DFT results

LiH (F-43m) by PBE => V/N 9.9 A^3/atom [measured: LiH (Fm-3m): volume = 8.45 Å³/atom (diffraction)]
Tl2GdInTe4 (I-42m) by r2SCAN+rVV10 => V/N 33.2 A^3/atom